DFT (PBEsol) gives Sr$_{2}$BN$_{2}$I (R$\bar{3}$m, #166) a Voigt–Reuss–Hill shear modulus of 16.22 GPa, a VRH-averaged elastic modulus E of 43.59 GPa, a stiffness matrix element C11 of 80.49 GPa, a stiffness matrix element C12 of 36.43 GPa and a stiffness matrix element C13 of 28.20 GPa.

MACE-MPA-0 (machine-learned potential) gives Bi$_{3}$As$_{5}$ (R3m, #160) (remark: doubtful: it relaxed to a cell whose proportions differ from the given one's by over 8%) a Voigt–Reuss–Hill shear modulus of 13.46 GPa, a VRH-averaged elastic modulus E of 36.31 GPa, a stiffness matrix element C11 of 72.85 GPa, a stiffness matrix element C12 of 30.94 GPa, a stiffness matrix element C13 of 32.36 GPa and a stiffness matrix element C33 of 40.99 GPa.

PBE+D3(BJ) predicts that Pt$_{3}$S$_{2}$Se$_{4}$ (C2/m, #12) (remark: doubtful) has a Voigt–Reuss–Hill shear modulus of 41.57 GPa, a VRH-averaged elastic modulus E of 102.5 GPa, a Poisson's ratio ν$_{H}$ in the Hill approximation of 0.233, a longitudinal sound speed in the polycrystalline material of 3.573 km s⁻¹, a shear sound speed (polycrystalline) of 2.110 km s⁻¹ and an elastic-constant Debye temperature T$_{D}$ of 260.5 K.

MACE-MPA-0 (machine-learned potential) predicts that wurtzite indium(III) antimonide has a Voigt–Reuss–Hill shear modulus of 17.87 GPa, a VRH-averaged elastic modulus E of 46.58 GPa, a stiffness matrix element C11 of 63.93 GPa, a stiffness matrix element C12 of 32.97 GPa, a stiffness matrix element C13 of 21.78 GPa and a stiffness matrix element C33 of 75.07 GPa. In the lab, InSb (F-43m) shows a shear modulus of 22.1 GPa (isotropic average of measured elastic constants). In the lab, InSb (zincblende, F-43m) shows a Young's modulus of 61.9 GPa (isotropic polycrystal average).

PBE+D3(BJ) gives Al$_{3}$P$_{2}$As (I$\bar{4}$m2, #119) a Voigt–Reuss–Hill shear modulus of 44.61 GPa, a VRH-averaged elastic modulus E of 113.6 GPa, a stiffness matrix element C11 of 152.2 GPa, a stiffness matrix element C12 of 34.72 GPa and a stiffness matrix element C13 of 63.33 GPa.

revPBE+D3 gives In$_{2}$GaSb$_{3}$ (I$\bar{4}$m2, #119) a Voigt–Reuss–Hill shear modulus of 22.81 GPa, a VRH-averaged elastic modulus E of 58.62 GPa, a stiffness matrix element C11 of 80.17 GPa, a stiffness matrix element C12 of 20.19 GPa, a stiffness matrix element C13 of 35.55 GPa and a stiffness matrix element C33 of 66.39 GPa.

PET-OMat-S (machine-learned potential) gives ordered Sc$_{0.5}$In$_{0.25}$Al$_{0.25}$N (R$\bar{3}$m, #166) a Voigt–Reuss–Hill shear modulus of 108.3 GPa, a VRH-averaged elastic modulus E of 274.2 GPa, a stiffness matrix element C11 of 369.4 GPa, a stiffness matrix element C12 of 130.6 GPa, a stiffness matrix element C13 of 88.80 GPa and a stiffness matrix element C33 of 400.8 GPa.

GFN1-xTB (tight binding) predicts that InN (indium(III) nitride) (P6$_{3}$/mmc, #194) has a Voigt–Reuss–Hill shear modulus of 25.36 GPa, a VRH-averaged elastic modulus E of 70.24 GPa, an energy difference ΔE with respect to the wurtzite phase of 363.6 meV per atom and a Poisson's ratio ν$_{H}$ in the Hill approximation of 0.385.

PET-OMat-S (machine-learned potential) gives CaCuV4O12 (P-1) a Voigt–Reuss–Hill shear modulus of 25.20 GPa, a VRH-averaged elastic modulus E of 60.96 GPa, a Poisson's ratio ν$_{H}$ in the Hill approximation of 0.209, a longitudinal sound speed in the polycrystalline material of 4.587 km s⁻¹, a shear sound speed (polycrystalline) of 2.781 km s⁻¹ and an elastic-constant Debye temperature T$_{D}$ of 378.4 K.

DFT (PBE) predicts that NaNbO3 (R3c) has a Voigt–Reuss–Hill shear modulus of 43.61 GPa, a VRH-averaged elastic modulus E of 114.6 GPa, a stiffness matrix element C11 of 191.5 GPa, a stiffness matrix element C12 of 66.93 GPa, a stiffness matrix element C13 of 57.10 GPa and a stiffness matrix element C33 of 177.6 GPa.

SevenNet-l3i5 (machine-learned potential) predicts that Mg$_{3}$Cu$_{2}$O$_{5}$ (I4/mmm, #139) has a Voigt–Reuss–Hill shear modulus of 68.54 GPa, a VRH-averaged elastic modulus E of 180.3 GPa, a stiffness matrix element C11 of 274.3 GPa, a stiffness matrix element C12 of 90.49 GPa, a stiffness matrix element C13 of 130.5 GPa and a stiffness matrix element C33 of 215.1 GPa.

Stillinger-Weber (force field) predicts that ordered Cd$_{0.8}$Zn$_{0.2}$S (Imm2, #44) has a Voigt–Reuss–Hill shear modulus of 37.10 GPa and a VRH-averaged elastic modulus E of 93.05 GPa.